Ba3SiSe4O (R3m) by DFT (LDA) → volume 28.8 Å³ per atom
fluorite-type purple gold, -0.5% biaxial strain parallel to (111) by r2SCAN-L → volume 18.1 Å³ per atom [experiment: unstrained AuAl2 (Fm-3m): volume 18.00 Å³/atom (diffraction)]